Q: What does r2SCAN meta-GGA give for MgNb2Ru3 [P4/mmm] (remark: without LO-TO splitting)?
A: The maximum zone-center phonon frequency (no LO-TO splitting) is 341 1/cm.

Q: What does vdW-DF-cx give for Sc3In2Al [P4/mmm]?
A: The density of states N(E) averaged over approximately EF ± 0.4 eV is 0.841 states/eV per atom.

Task: estimate the DFT (PBEsol) result for antiperovskite K3OBr.
Answer: theoretical smallest direct gap 0.901 eV

Task: estimate the DFT (PBEsol) result for MgTi2W [P4/mmm, #123].
Answer: formation enthalpy 0.0 eV/atom

Q: What does HSE06 hybrid DFT give for wurtzite BAs [P6_3mc, #186] (-1.5% uniaxial strain along [0001])?
A: The theoretical bandgap energy is 1.7 eV.
In the lab, unstrained BAs (F-43m) shows a band gap of 1.8 eV (approximate value).

Task: estimate the DFT (PBEsol) result for TaPt2 [Cmcm, #63] (+1.5% uniaxial strain along [100]).
Answer: volume 16 Å³/atom
When unstrained TaPt2 (Cmcm) is measured, the volume is 15.90 Å³/atom (diffraction).

Q: What does DFT (PBEsol) give for β-Lu2Si2O7?
A: The ⟨ε∞⟩ is 3.327 and the direction-averaged n(0) is 1.824.
Measurements on Lu2Si2O7 (C2/m) find a refractive index of 1.74 (Ce-doped).

Q: What does r2SCAN meta-GGA give for Nb6Mn4AgPd [I4/mmm, #139]?
A: The ρ is 9.013 g/cm³, the mean NN distance is 2.665 Å, the lattice parameter along the a axis is 4.202 Å, the c lattice constant is 20.69 Å, the average distance between Pd and its 12 nearest neighbours is 2.955 Å and the average distance between Ag and its 12 nearest neighbours is 2.955 Å.